First-principles data

crystal, space group, system, functional, result, lab value
Bi12In20PoSe47, P1, -, HSEsol, formation energy from the elements -0.5 eV per atom, -
tetragonal Hf2Zr8ZnSb5, #97, (001) face, RPBE, H adsorption energy (RPBE) -0.97 eV, -
monoclinic Zr4Co2In5, #10, (10-1) face, r2SCAN, γ_surf 1.2 J/m2, -
tetragonal HfZr3O8, #121, -, r2SCAN, net spin moment 0.0 μB/atom, -
Mn3Co8Si5, Pm-3m, "double counting: fixed, kelvin: 600", "r2SCAN+DMFT at 600 K with a fixed double counting, paramagnetic", "maximum persistent local moment μ_loc (one Cartesian component, paramagnetic DMFT) 3.27 μB; largest equal-time local moment along one axis in DMFT 3.48 μB", -
orthorhombic Ca5Rh14B10, #69, (110) face, r2SCAN, work function φ 4.3 eV, -
SrGeTeO6, P312, -, HSE06+D3, calculated Eg 5.4 eV, -
spinel cobalt orthogermanate, -, (100) face, r2SCAN, γ_surf 1.1 J/m2, -
monoclinic ScP3O9 (scandium metaphosphate), #9, -, r2SCAN, rigidity modulus 39 GPa; E 93 GPa, -
Pd8Au2Al, C2/m, -, r2SCAN, net spin moment 0.0 μB/atom, -
LiGaSnSe4, I-4, -, r2SCAN+rVV10, theoretical density 4.65 g/cm³; E_compound − E_competing phases 25 meV per atom; energy of cohesion 3.46 eV per atom, -
monoclinic AgCuCdSiS4, #7, -, r2SCAN, rigidity modulus 23 GPa; E 62 GPa, -
monoclinic WTc2As12, #15, -, r2SCAN, formation energy from the elements -0.1 eV per atom, -
trigonal Cd4BeTe5, #156, -, HSE06, calculated minimum direct energy gap 1.66 eV; calculated band gap with SOC 1.35 eV, -
monoclinic SrTi(PO4)2, #15, -, r2SCAN+rVV10, theoretical density 3.53 g/cm³; E_compound − E_competing phases -11 meV per atom; energy of cohesion 6.04 eV per atom, "density 3.492 g/cm³ (single crystal, 298 K, X-ray density, single-crystal X-ray diffraction)"
powellite (calcium molybdenum oxide), -, -, r2SCAN+rVV10, volume 13 Å³ per atom, volume 12.98 Å³/atom (diffraction)
orthorhombic SmIr2B2, #70, -, r2SCAN, bulk modulus B0 207 GPa, -
Mg2TeO5, C2/c, -, r2SCAN, calculated Eg 3.3 eV, -
tetragonal Zr3Ga2, #127, (211) face, RPBE, O adsorption energy (RPBE) -3.141 eV, -
hexagonal Ba2InAlO5, #194, -, r2SCAN, formation energy from the elements -2.8 eV per atom, -
orthorhombic yttrium orthochromite, -, -, r2SCAN+U+rVV10, bulk modulus B0 211 GPa, "bulk modulus 208 GPa (GdFeO3-type perovskite, isothermal, from high-pressure compression)"
rhombohedral Ce2Zn17, #166, -, r2SCAN, volume 16 Å³ per atom, volume 16.68 Å³/atom (diffraction)
monoclinic LiCuO2, #12, -, r2SCAN, volume 9 Å³ per atom, -
rhombohedral LuGa(BO3)2, #148, -, a search for surface states (r2SCAN), calculated energy depth to which empty surface states extend into the bandgap 0.35 eV; calculated band gap narrowing due to occupied surface states 0.51 eV; calculated total extent of surface states into the band gap 0.86 eV, -
orthorhombic HfGeTe3, #62, (001) face, r2SCAN, IP 4.8 eV, -
tetragonal Sr12Al14O33 (S12A7), #82, Se interstitial, "the study of a defect (r2SCAN, against HSE06's band edges)", "defect formation energy E_f (EF at midgap, most favorable chemical potentials) 0.16 eV; interstitial formation energy at mid-gap (elemental reference) -0.45 eV", -
tetragonal BaHfN2, #129, -, r2SCANh, calculated Eg 2.3 eV, "band gap 2.17 eV (polycrystal, optical absorption edge)"
orthorhombic HfP2 (hafnium diphosphide), #62, -, r2SCAN, bulk modulus B0 137 GPa, -
LiHg2AlSe4, I-4, -, a fit to the RPA's screening (on r2SCAN's bands), range-separation parameter of the model dielectric function 1.17 Å⁻¹, -
Sc2GaC, P63/mmc, -, r2SCAN, volume 17 Å³ per atom, -
hexagonal CoIn8, #189, (10-10) face, r2SCAN, γ_surf 0.5 J/m2, -
orthorhombic BaMn2O3, #71, (010) face, r2SCAN, γ_surf 0.8 J/m2, -